DFT results

crystal & symmetry & system & method & remark & highest-frequency Γ mode without LO–TO splitting [cm^-1] & measured \\
\hline
Nb7Ta2 & C2/m & biaxial ε∥ = -2%, (100) plane & PET-MAD-S 1.6 (machine-learned potential) & without LO-TO splitting & 178 & - \\
Ca2RhPt3 & R-3m & - & HISS & without LO-TO splitting & 240 & - \\
Al2VHf & I4/mmm & - & r2SCAN & without LO-TO splitting & 323 & - \\
PtRh2Cu & Cmmm & - & HSE03 & without LO-TO splitting & 239 & - \\
IrVSb & F-43m & P = 2.5 GPa & CHGNet 0.3.0 (machine-learned potential) & without LO-TO splitting & 133 & - \\
BN & Fmm2 & +3% shear, axes [100] and [010] & rVV10 & without LO-TO splitting & 1323 & unstrained BN (hexagonal, AA' stacking, P63/mmc): highest zone-centre phonon = 1367 cm⁻¹ (infrared spectroscopy) \\
Sn3Cd3S2Se4 & P-3m1 & - & PBEsol & without LO-TO splitting & 226 & - \\
ZnPt2Au & P4/mmm & - & PBEsol & without LO-TO splitting & 188 & - \\
Sn2Pb3SeTe4 & R-3m & under biaxial strain of +1.6% in the (11-20) plane, other dimensions fixed & PET-OMat-S (machine-learned potential) & without LO-TO splitting & 132 & - \\
rhombohedral graphite (C) & R-3m & P = 1.5 GPa & GFN1-xTB (tight binding) & doubtful: the k-mesh, or the interpolation on it, may be too coarse; without LO-TO splitting & 1505 & C (diamond, Fd-3m) at ambient pressure: highest zone-centre phonon = 1332 cm⁻¹ (single crystal, Raman) \\
Au2Ni3Y & P6/mmm & - & r2SCAN & without LO-TO splitting & 262 & - \\
Cd3Hg2S4Se & R3m & biaxial ε∥ = +1%, (0001) plane & PET-OMat-S (machine-learned potential) & without LO-TO splitting & 270 & - \\
VMoCr2N4 & P3m1 & - & r2SCAN & without LO-TO splitting & 634 & - \\
BeMgSi2P4 & I-4 & - & PBEsol & without LO-TO splitting & 524 & - \\
LaHfSbO6 & P312 & - & PBEsol & without LO-TO splitting & 643 & - \\
AlOsMoLi & F-43m & biaxial ε∥ = -1.2%, (001) plane & PBEsol & without LO-TO splitting & 483 & - \\
Ti3Ag4 & I4/mmm & - & PBEsol & without LO-TO splitting & 289 & - \\
SnBi2Te4 & R-3m & - & r2SCAN+rVV10 & without LO-TO splitting & 144 & highest zone-centre phonon = 131 cm⁻¹ (single crystal, Raman at 514 nm) \\
Ga6P2As3Sb & Pmm2 & - & r2SCAN & without LO-TO splitting & 368 & - \\
SrCsCO3F & P-6m2 & - & SevenNet-l3i5 (machine-learned potential) & without LO-TO splitting & 1396 & - \\
InSb-I & - & -1.2% [001] uniaxial strain & r2SCAN & without LO-TO splitting & 175 & unstrained InSb (zinc blende, F-43m): highest zone-centre phonon = 180 cm⁻¹ (Raman spectroscopy) \\
Hg3MgS4 & I-42m & - & MACE-MPA-0 (machine-learned potential) & without LO-TO splitting & 303 & - \\
MoZn2O5 & C2 & P = 6 GPa & PBEsol & without LO-TO splitting & 834 & - \\
MnInGaTe4 & I-4 & on the lattice of MgInGaTe4 & r2SCAN & without LO-TO splitting & 201 & - \\
blue gold (In2Au) & - & - & HISS & without LO-TO splitting & 122 & - \\
Sc2Y4C3 & C2/m & - & r2SCAN & without LO-TO splitting & 490 & - \\
D022 Ni3Mo & - & - & PBEsol & without LO-TO splitting & 265 & - \\
CuAl2-type NiTa2 & - & - & AM05 & without LO-TO splitting & 373 & - \\
PtCaN & P42/mmc & biaxial ε∥ = +1.5%, (110) plane & r2SCAN & without LO-TO splitting & 878 & - \\
NiAl5 & P4/mmm & - & PBEsol & without LO-TO splitting & 317 & - \\
RhPt2Zn & Cmmm & -3% biaxial strain in the (001) plane & HSEsol & without LO-TO splitting & 262 & - \\
NaScTe2 & P-3m1 & - & PBEsol & without LO-TO splitting & 255 & - \\